First-principles data

1. F3Y (space group Pm-3m, No. 221): r²SCAN+rVV10 atomic volume 20.5 Å3/atom [observed: F3Y (Pnma): volume 11.95 Å³/atom (diffraction)]
2. FTl (space group I2_13, No. 199): PBE density ρ 9.15 g cm⁻³, decomposition energy (negative if stable) 125 meV per atom, cohesive energy E_c 3.19 eV per atom [observed: FTl (Pbcm): density 8.23 g/cm³ (277 K), cohesive energy 582 kJ/mol (heats of formation)]
3. BaO2Zn (space group P4/mmm, No. 123): r2SCAN computed band gap 0.00 eV
4. monoclinic NiO4W: PBEsol+DMFT at 600 K, paramagnetic largest DMFT instantaneous local moment m_inst along the spin quantisation axis 1.89 μ_B, largest long-time local moment (z component, paramagnetic DMFT) 1.8 μ_B, computed energy gap of the paramagnetic state from dynamical mean-field theory 3.2 eV [observed: band gap 2.97 eV (wolframite)]